Simulation summary

Calculations on NiCu2In4Sn2 [P-3m1] with PBEsol yield a shear modulus G of 32 GPa and an elastic modulus (E) of 85 GPa.
With PBEsol, we obtain for the Ti5Ga2(107) surface [Imma, #74] an E_surf of 1.98 J m-2.
With r²SCAN+rVV10, we obtain for MgAgSb [F-43m] an incompressibility of 69 GPa.
With r²SCAN, we obtain for LiTcP [P4/nmm, #129] a mean surface energy of the equilibrium morphology of 0.89 J m-2, a percentage area of the main crystallographic form in the equilibrium habit of 55 %, a Wulff shape flatness of 2.74, an elongation of the Wulff shape of 1, a sphericity of the Wulff shape of 0.78 and an E_f of a 5 nm nanoparticle of -0.486 eV/atom.
With r²SCAN, we obtain for RhZr2Te6 [P-3m1] a volumetric mass density of 6.53 g/cm^3, a decomposition energy (negative if stable) of 29 meV atom⁻¹, a cohesive energy of the solid of 4.22 eV/atom and a total density of states (TDOS) at E_F of 0.39 per eV per atom.
Calculations on a neutral O vacancy in Mg3CoO4 [Pm-3m] (O-rich) with r²SCAN+U yield a defect formation energy of 6.35 eV.
Calculations on AlGeTe [R-3m, #166] with vdW-DF3-opt2 yield a formation energy of -0.26 eV/atom.
Calculations on Li2SrAl2O2N2 [P42/m, #84] with an estimate of Ce³⁺'s light (PBEsol ΔSCF and a learned potential's force constants) yield an estimated Stokes shift of the Ce³⁺ emission of 0.11 eV and an estimated FWHM of each of the two Ce³⁺ emission bands at 300 K of 141 meV.